DFT results

CoB (Pnma) / optB88-vdW / lattice parameter along the a axis 5.199 angstrom / lattice constant b 3.062 angstrom / lattice constant c 3.908 angstrom; vs experimental value: a = 5.247, b = 3.045, c = 3.954 Å (Guinier powder XRD, on the paper's own axes)
L21 Ru₂VGe / PBE0 / lattice parameter along the a axis 5.967 angstrom
L12 CrPt3 (Pm-3m) / revTPSS / ΔHf -0.25 eV per atom
YAG (Y₃Al₅O₁₂) (Ia-3d), r2SCAN-optimized structure / G₀W₀@r2SCAN, plus r2SCAN's shift by spin-orbit coupling / calculated energy band gap 7.41 eV; vs experimental value: band gap 6.6 eV (garnet)